DFT results

crystal  symmetry  system  expt.  method  remark  result
monoclinic Mo<sub>4</sub>TaTi  P2/m  -  -  LAK  -  electronic DOS in a window of about ±0.2 eV centered on the Fermi energy 0.791 states/eV per atom
NiCuAl2  P4/mmm  -  -  TPSS  -  electronic DOS in a window of about ±0.2 eV centered on the Fermi energy 0.234 states/eV per atom
cubic PtRu<sub>3</sub>  Pm-3m  -  -  DFT (PBE)  -  electronic DOS in a window of about ±0.2 eV centered on the Fermi energy 1.056 states/eV per atom; mean Fermi speed 5.574 10⁵ m/s; G<sub>VRH</sub> 187.6 GPa; modulus of elasticity (Hill average) 464.4 GPa; single-crystal elastic constant C11 484.6 GPa; single-crystal elastic constant C12 200.1 GPa
HfPbGe2  P-4m2  -  -  PW91  doubtful  electronic DOS in a window of about ±0.2 eV centered on the Fermi energy 0.229 states/eV per atom
CdZnO2  P-6m2  -  -  DFT (PBEsol)  -  electronic DOS in a window of about ±0.2 eV centered on the Fermi energy 0.024 states/eV per atom
hexagonal NiInO<sub>3</sub>  P6<sub>3</sub>/mmc  -  -  DFT (r2SCAN)  doubtful  electronic DOS in a window of about ±0.2 eV centered on the Fermi energy 0.327 states/eV per atom
CuZr  Pm-3m  -  -  DFT (PBEsol)  -  electronic DOS in a window of about ±0.2 eV centered on the Fermi energy 1.360 states/eV per atom
hexagonal TaCrS<sub>4</sub>  P-6m2  (0001)-plane biaxial strain: +4.5%, cell clamped out of plane  -  rev-vdW-DF2  -  electronic DOS in a window of about ±0.2 eV centered on the Fermi energy 0.623 states/eV per atom; strain energy E<sub>s</sub> 50.94 meV/atom; average in-plane normal stress (+ tensile, − compressive) 9.393 GPa
tetragonal NbBiCa<sub>2</sub>O<sub>6</sub>  P4/mmm  lattice parameters set to Sr<sub>2</sub>BiNbO<sub>6</sub> values  -  DFT (PBEsol)  -  electronic DOS in a window of about ±0.2 eV centered on the Fermi energy 0.144 states/eV per atom
monoclinic VTa<sub>3</sub>  P2/m  -  -  DFT (LDA)  -  electronic DOS in a window of about ±0.2 eV centered on the Fermi energy 1.463 states/eV per atom
orthorhombic NiFeB<sub>2</sub>  Amm2  -  -  DFT (r2SCAN)  -  electronic DOS in a window of about ±0.2 eV centered on the Fermi energy 0.277 states/eV per atom; mean Fermi speed 4.359 10⁵ m/s; degree of spin polarisation around E<sub>F</sub> 9.82 %; largest on-site spin moment 1.629 μB
tetragonal VTa<sub>2</sub>C<sub>2</sub>Si  I4mm  lattice parameters set to Ta<sub>2</sub>NbC<sub>2</sub>Si values  -  DFT (PBEsol)  -  electronic DOS in a window of about ±0.2 eV centered on the Fermi energy 0.397 states/eV per atom; direction-averaged Drude plasma frequency 2.394 eV; intraband plasma energy for polarisation parallel to the basal plane 2.875 eV; bulk resistivity × MFP, directional mean 27.98 10⁻¹⁶ Ω m²; in-plane ρ<sub>0</sub> × λ (⊥ c) 19.64 10⁻¹⁶ Ω m²
hexagonal zirconium nitride  P6<sub>3</sub>/mmc  -  -  LDA (VWN)  -  electronic DOS in a window of about ±0.2 eV centered on the Fermi energy 0.276 states/eV per atom
stannite-type FeCu<sub>2</sub>GeS<sub>4</sub>  -  under uniaxial strain of -0.8% in the [001] direction  unstrained FeCu2GeS4 (I-42m): ordered moment 3.5 μB (for Fe, 4.2 K, powder neutron diffraction)  DFT (PBE)  not the ground state  electronic DOS in a window of about ±0.2 eV centered on the Fermi energy 0.234 states/eV per atom; degree of spin polarisation around E<sub>F</sub> -51.67 %; largest on-site spin moment 2.993 μB; strain energy E<sub>s</sub> 0.209 meV/atom; axial stress under uniaxial loading (tensile positive) -0.462 GPa
monoclinic C<sub>3</sub>Si<sub>5</sub>  Pm  -  -  DFT (r2SCAN)  -  electronic DOS in a window of about ±0.2 eV centered on the Fermi energy 0.136 states/eV per atom
orthorhombic CoFeB  Fmmm  -  -  DFT (PBEsol)  -  electronic DOS in a window of about ±0.2 eV centered on the Fermi energy 0.828 states/eV per atom; degree of spin polarisation around E<sub>F</sub> -19.90 %; largest on-site spin moment 1.769 μB